At the HSE06@PBE level, HfGeO4 in Cmmm, orthorhombic shows a computed energy gap of 3.22 eV.
According to r²SCAN, Rb2WCl6 in Fm-3m, cubic has a mean density of states in a window of roughly ±0.2 eV centred on EF of 1.246 states/eV per atom, a shear modulus (VRH average) of 8.15 GPa, a VRH-averaged elastic modulus E of 20.91 GPa, a C11 of 23.27 GPa, a C12 of 12.51 GPa and a C44 of 10.76 GPa.
At the PBE level, LaNaOS in P4/nmm, tetragonal shows a computed energy gap of 3.03 eV.
According to HSE06@PBE, beta-Si3N4 (+1.5% (0001) biaxial strain) has a computed energy gap of 5.82 eV. In the lab, unstrained Si3N4 (amorphous) shows a band gap of 5.0 eV (stoichiometric).
According to PBEsol, TiO2 in P3221, trigonal ((0001) biaxial strain, ε∥ = +1.6%, ε⊥ = 0) has an E_strained − E_unstrained of 4.388 meV/atom and an average in-plane stress (tensile positive) of 2.522 GPa.
At the LDA level, Ba2PbZr3O9 in P4/mmm (remark: doubtful: it includes the strain energy of another functional's geometry) shows a formation energy of -3.39 eV/atom.
According to PBE, zinc-blende CdSe in F-43m has a shear modulus (VRH average) of 15.07 GPa, a VRH-averaged elastic modulus E of 40.69 GPa, a C11 of 56.87 GPa, a C12 of 39.49 GPa and a C44 of 21.79 GPa. Measurements on CdSe (F-43m) find a Young's modulus of 53 GPa (film, on GaSb (211)B substrate, nanoindentation). Measurements on CdSe (P63mc) find a shear modulus of 15.29 GPa (polycrystal, 295 K, from pulse-echo speeds of sound).
At the LDA level, In2NP in P-6m2, hexagonal shows a formation energy of 0.47 eV/atom.